Computed values

## VCoSi (space group Pnma), -2% equibiaxial strain in (100)
GGA-PBE results
cell length a: 6.075 Å
b-axis lattice constant: 3.491 Å
c-axis lattice parameter: 6.703 Å
crystal density: 6.446 g/cm^3
avg. NN distance rNN: 2.312 Å
shortest Co–neighbor distance in the first coordination shell: 2.218 Å
experiment: VCoSi (Pnma): a = 5.954, b = 3.596, c = 6.856 Å (293 K, diffraction, on the paper's own axes)

## Rb₂CaH₄ (space group I4/mmm), -3% equibiaxial strain in (110)
r²SCAN results
cell length a: 4.453 Å
c-axis lattice parameter: 14.33 Å
crystal density: 2.516 g/cm^3
avg. NN distance rNN: 2.397 Å
shortest Rb–neighbor distance in the first coordination shell: 2.783 Å
longest Rb–X distance (X = first-shell neighbor): 3.223 Å
experiment: unstrained Rb2CaH4 (I4/mmm): a = 4.498, c = 14.829 Å (293 K, neutron powder diffraction)

## ordered Cd₀.₇₅Hg₀.₂₅S (space group P3m1)
r²SCAN results
cell length a: 4.177 Å
c-axis lattice parameter: 13.58 Å
crystal density: 5.390 g/cm^3
avg. NN distance rNN: 2.551 Å
shortest Hg–neighbor distance in the first coordination shell: 2.564 Å
longest Hg–X distance (X = first-shell neighbor): 2.572 Å

## LiCuTi₄S₈ (space group F-43m), -1% uniaxial deformation along [111]
GGA-PBE results
cell length a: 10.07 Å
crystal density: 3.376 g/cm^3
avg. NN distance rNN: 2.332 Å
shortest Cu–neighbor distance in the first coordination shell: 2.263 Å
longest Cu–X distance (X = first-shell neighbor): 2.268 Å
strain averaged over the two transverse directions: 0.311 %